AgH₂N [I-4], at 2 GPa
functional: DFT-r2SCAN
theoretical density: 5.045 g/cc
mean NN distance: 1.339 Å
mean first-shell distance at the Ag site: 2.541 Å

Pt₆SnGeSi [P-6]
functional: DFT-PBE
lattice constant a: 6.785 Å
c-axis length: 3.669 Å
theoretical density: 15.78 g/cc
mean NN distance: 2.532 Å

BiMnS₃ [C2/m], +0.75% biaxial strain in the (010) plane
functional: rev-vdW-DF2
lattice constant a: 6.459 Å
b-axis lattice constant: 10.85 Å
c-axis length: 6.626 Å
theoretical density: 5.476 g/cc
mean NN distance: 2.407 Å
shortest Bi–neighbor distance in the first coordination shell: 2.710 Å

spinel MnGa₂O₄
functional: PET-OMat-S (machine-learned potential)
V/N: 11.3 Å^3/atom

CuAlNBr [R3m]
functional: rev-vdW-DF2
calculated band gap Eg: 0.00 eV

cubic SrTiO₃ [Pm-3m]
functional: PBE+U
V/N: 12.3 Å^3/atom
experimental value: volume = 11.91 Å³/atom (diffraction)

PbSnI₆ [R3]
functional: r2SCAN+D3(BJ)
average electron effective mass: 0.89 m_0

InB3N3As [P3m1]
functional: rSCAN
density of states N(E) averaged over approximately EF ± 0.2 eV: 0.140 states/eV per atom

PtPd₂NiSi₄ [Pm], -1.6% biaxial strain in the (001) plane
functional: DFT-PBE
calculated band gap Eg: 0.00 eV

hexagonal close-packed Pd
functional: EAM (force field)
elastic stiffness constant C44: 36.23 GPa
polycrystalline Poisson's ratio ν (Hill average): 0.381
longitudinal sound velocity vl (polycrystalline): 4.683 km/s
S-wave velocity of the polycrystalline material: 2.051 km/s
Debye temperature from elastic wave velocities: 280.6 K
experimental value: Pd (Fm-3m): Debye temperature = 270 K (resistivity, high-temperature value, from about a third of theta to theta); Pd (cubic, Fm-3m): transverse speed of sound = 2.005 km/s (0 K); Pd (fcc, Fm-3m): Poisson's ratio = 0.39 (298 K, annealed), longitudinal speed of sound = 4540 m/s (293 K)

Nb₂Mo₂CN₃ [P2/m]
functional: DFT-PBEsol
density of states N(E) averaged over approximately EF ± 0.2 eV: 0.272 states/eV per atom

ordered PdNiGe₀.₅Si₁.₅ [Pm]
functional: DFT (LDA)
density of states N(E) averaged over approximately EF ± 0.2 eV: 0.247 states/eV per atom

ScTaO4 [Pbcn]
functional: MACE-MPA-0 (machine-learned potential)
wavenumber of the lowest-lying optical phonon at the Brillouin zone centre (negative if imaginary): 78.34 cm^-1

Bi₃Sb₅ [R3m]
functional: DFT-PBEsol
bulk modulus K: 44 GPa

ordered W₀.₅Mo₀.₅NI [P-6m2]
functional: DFT (LDA)
remark: doubtful: it includes the strain energy of another functional's geometry
formation energy per atom: 0.25 eV/atom

h-BN [P6₃/mmc], +2% uniaxial strain along [11-20]
functional: GFN1-xTB (tight binding)
E_strained − E_unstrained: 8.569 meV atom⁻¹
uniaxial normal stress (compression negative): 14.78 GPa

ordered Ta₀.₂₅Nb₀.₇₅ [Fm-3m], +2% biaxial strain in the (001) plane, other dimensions held
functional: PET-OMAD-S (machine-learned potential)
E_strained − E_unstrained: 13.77 meV atom⁻¹
mean biaxial stress (tension positive): 6.063 GPa

Ce₂Pt₂CdPb [Cm], +4.5% biaxial strain in the (001) plane, other dimensions held
functional: DFT-PBE
maximum atom-resolved spin moment: 0.741 Bohr magnetons
mean biaxial stress (tension positive): 4.690 GPa

Li₂HfO₃ [C2/c]
functional: DFT-PBE
theoretical density: 6.553 g/cc
mean NN distance: 2.066 Å
lattice constant a: 5.439 Å
b-axis lattice constant: 8.996 Å
c-axis length: 5.409 Å
β (conventional cell): 113.0 deg
experimental value: Li2HfO3 (Cc): density = 6.54 g/cm³ (directly measured, not X-ray density)

Sn₂SH₂ [C2/m]
functional: DFT (LDA)
remark: doubtful: it includes the strain energy of another functional's geometry
formation energy per atom: -0.08 eV/atom

Al₃NPAs [P3m1], -0.75% uniaxial strain along [0001]
functional: DFT-PBE
E_strained − E_unstrained: 0.440 meV atom⁻¹
uniaxial normal stress (compression negative): -1.012 GPa

C₃Sn₃N₈ [P-6], at 10 GPa
functional: HSE06@PBE
calculated Eg (direct): 1.574 eV

NbMo2ReS8 [P3m1], +3% biaxial strain in the (0001) plane
functional: DFT (LDA)
remark: doubtful
maximum atom-resolved spin moment: 0.000 Bohr magnetons

CsCl-type CsAu, +2% uniaxial strain along [110], other dimensions held
functional: DFT-PBE
mean NN distance: 3.786 Å
shortest Cs–neighbor distance in the first coordination shell: 3.786 Å
maximum distance from Cs to its first-shell neighbors: 3.837 Å